First-principles data

trigonal HgSn2Se2Te (space group #156), lattice parameters set to PbSn2Se2Te values | GGA-PBEsol | electronic density of states near the Fermi level (within about 0.2 eV): 0.303 states/eV per atom
trigonal Pb2BO3Br (space group #150) | LDA | direction-averaged optical dielectric constant: 4.644 | static refractive index n(0) averaged over directions: 2.155 | refractive index difference n_e − n_o: -0.012
rhombohedral Mg2HgZnTe4 (space group #160) | r²SCAN | lattice parameter along the a axis: 4.529 angstrom | c-axis lattice parameter: 44.44 angstrom | theoretical density: 5.205 g cm⁻³ | mean nearest-neighbour distance: 2.750 angstrom
B2 CoGa (space group #221), +1% isotropic strain within the (111) plane | HSE (remark: without LO-TO splitting) | ω_max(Γ): 248 cm⁻¹
hexagonal YHI2 (space group #194) | optB88-vdW | lowest ω_opt(Γ) (< 0 if imaginary): 19.12 cm⁻¹
tetragonal Cu2GaAlO4 (space group #82) | GGA-PBEsol | calculated energy band gap: 0.00 eV [experiment: CuAl0.5Ga0.5O2 (alloy, R-3m): band gap = 2.84 eV (optical absorption)]
Ti3Zn2Sn (space group P4/mmm), on the lattice of Ti3Zn2Ga | GGA-PBEsol | electronic density of states near the Fermi level (within about 0.2 eV): 0.868 states/eV per atom
rhombohedral PbCdSeTe (space group #160) | GGA-PBEsol | E_form: -0.39 eV/atom
rhombohedral Pb2MgSn2S5 (space group #166) | GGA-PBEsol | C33: 93.83 GPa | C44: 46.87 GPa | VRH Poisson's ratio: 0.286 | speed of sound (longitudinal, polycrystalline): 4.200 km s⁻¹ | aggregate shear-wave velocity V_S: 2.301 km s⁻¹ | Debye temperature from elastic constants: 267.1 K
anatase-type zirconia, under 4 GPa | N12 | calculated energy band gap: 4.11 eV [experiment: ZrO2 (phase not stated): band gap = 5.8 eV (gate oxide)]
tetragonal cadmium silicon phosphide (space group #122), uniaxial ε_[100] = +1.5%, ε_⊥ = 0 | HSE | lowest ω_opt(Γ) (< 0 if imaginary): 71.42 cm⁻¹
cubic Mg3ZnO4 (space group #221), under 10 GPa | HSE | volume per atom: 8.9 Å3/atom
hexagonal SrRu3Ga2 (space group #191) | GGA-PBEsol | E_form: -0.08 eV/atom
CsNa2Au3Bi2 (space group R-3m) | r²SCAN | calculated energy band gap: 0.28 eV
monoclinic In2BaCl2Br2 (space group #12) | SCAN+rVV10 | hole effective mass (harmonic mean over directions): 1.154 m₀
tetragonal CsAgPo (space group #129) | HSE | calculated energy band gap: 1.04 eV
rock-salt CaO (space group Fm-3m), at 4 GPa | CAM-B3LYP | calculated energy band gap: 8.54 eV [experiment: CaO (rocksalt, Fm-3m) at ambient pressure: band gap = 6.9 eV]
orthorhombic Ga3AlAsP3 (space group #25) | r²SCAN (remark: without LO-TO splitting) | ω_max(Γ): 426 cm⁻¹
orthorhombic NiSiGe (space group #31) | r²SCAN | theoretical density: 6.131 g cm⁻³ | mean nearest-neighbour distance: 2.327 angstrom | lattice parameter along the a axis: 2.708 angstrom | b lattice parameter: 5.615 angstrom | c-axis lattice parameter: 5.679 angstrom | average distance from the Ni site to its 8 nearest neighbors: 2.446 angstrom
cubic Co2AlSi (space group #225), -0.8% isotropic strain within the (110) plane | HSE | calculated energy band gap: 0.00 eV
tetragonal YIr2B2C (space group #139) | r²SCAN | c-axis resistivity–mean free path product: 15.91 10⁻¹⁶ Ω m²
tetragonal magnesium sulfide (space group #129) | M05-2X | calculated E_g (direct): 6.074 eV
trigonal Sr3Au2Mg2P4 (space group #164) | HSE | volume per atom: 23.2 Å3/atom
CoPtF6 (space group R-3), at 3 GPa | GGA-PBEsol | lowest ω_opt(Γ) (< 0 if imaginary): 156.5 cm⁻¹
monoclinic IrRhAl4 (space group #12) | MS0 | volume per atom: 13.9 Å3/atom
monoclinic HfPt2S6 (space group #12) | r²SCAN | hole effective mass (harmonic mean over directions): 1.383 m₀
cubic Mg6ZrTe8 (space group #225) | PET-OMAD-S+D3(BJ) (machine-learned potential) | volume per atom: 25.6 Å3/atom
hexagonal AlGa (space group #187), lattice parameters set to MgGa values | HSE | electronic density of states near the Fermi level (within about 0.2 eV): 0.373 states/eV per atom | mean Fermi velocity ⟨v_F⟩: 17.08 10⁵ m/s
delta′-niobium nitride (space group #194) | r²SCAN | compression modulus: 334 GPa [experiment: NbN (hexagonal epsilon-NbN, P63/mmc): bulk modulus = 373.3 GPa (ceramic, 300 K, ultrasonic interferometry)]
monoclinic K2CdSnS4 (space group #5) | r2SCAN+D3(BJ)-ATM | calculated E_g (direct): 2.424 eV
orthorhombic ZrPtAg2 (space group #63) | GGA-PBEsol | theoretical density: 11.96 g cm⁻³ | mean nearest-neighbour distance: 2.708 angstrom | lattice parameter along the a axis: 5.414 angstrom | b lattice parameter: 11.05 angstrom | c-axis lattice parameter: 4.661 angstrom | average distance from the Ag site to its 12 nearest neighbors: 2.931 angstrom
tetragonal LiPbAs (space group #129) | GGA-PBEsol | compression modulus: 48 GPa